Q: What does r2SCAN meta-GGA give for Mn$_{2}$CdGe (I4mm, #107) (remark: doubtful: the cells may be in different spin or electronic states, so their differences needn't come from the stated change)?
A: The lowest optical phonon frequency at Γ (imaginary shown as negative) is 76.26 cm^-1.

Q: What does DFT (PBEsol) give for Cu2CdSnSTe3 (Cm) (at 1 GPa)?
A: The N(E) within ~0.2 eV of E$_{F}$ is 0.048 states/eV per atom.

Task: estimate the DFT (PBEsol) result for ZnCdGa$_{4}$O$_{8}$ (C2/m, #12) (under +1.2% shear between [001] and [010]).
Answer: lowest optical phonon frequency at Γ (imaginary shown as negative) 73.36 cm^-1

Task: estimate the vdW-DF-cx result for Sn$_{2}$ZrSiO$_{6}$ (R3, #146) (remark: doubtful: it includes the strain energy of another functional's geometry).
Answer: formation enthalpy -2.35 eV atom⁻¹

Q: What does DFT (PBEsol) give for KAgZn$_{3}$S$_{4}$ (Cm, #8)?
A: The atomic volume is 21.1 Å³ per atom.

Q: What does PET-MAD-S 1.6 (machine-learned potential) give for In$_{2}$BP$_{3}$ (I-4m2, #119) (ε$_{biax}$ = -1% in the (001) plane)?
A: The energy relative to the unstrained structure is 1.674 meV per atom and the half-trace of the in-plane stress tensor (compression negative) is -1.338 GPa.

Task: estimate the HSE06 hybrid DFT result for D03 Fe$_{3}$Ge (uniaxially strained by +1.2% along [111]).
Answer: N(E) within ~0.2 eV of E$_{F}$ 0.455 states/eV per atom, spin polarisation in the vicinity of the Fermi level -52.28 %, largest local magnetic moment (spin contribution) 2.985 μ_B, energy relative to the unstrained structure -14.07 meV per atom and uniaxial normal stress (compression negative) -4.846 GPa
In the lab, unstrained Fe3Ge (Pm-3m) shows an ordered moment of 2.2 μB (for Fe, magnetization and Mossbauer spectroscopy).

Task: estimate the DFT (PBEsol) result for GaAl2NP2 (Imm2) (at 6 GPa) (remark: without LO-TO splitting).
Answer: highest-frequency Γ mode without LO–TO splitting 732 cm^-1

Task: estimate the r2SCAN+rVV10 result for Ca$_{3}$MgPBiI$_{2}$ (Pm, #6).
Answer: electron effective mass m* 0.42 m_0

Task: estimate the EAM (force field) result for CuAu$_{2}$ (C2/m, #12).
Answer: atomic volume 15.3 Å³ per atom

Task: estimate the HSE06 hybrid DFT result for Y$_{2}$Co$_{2}$RhGe (C2/m, #12).
Answer: atomic volume 16.2 Å³ per atom

Q: What does evGW0@r2SCAN give for Pb$_{2}$Ge$_{3}$SeTe$_{4}$ (Imm2, #44)?
A: The calculated lowest direct band-gap energy E$_{dir}$ is 0.752 eV.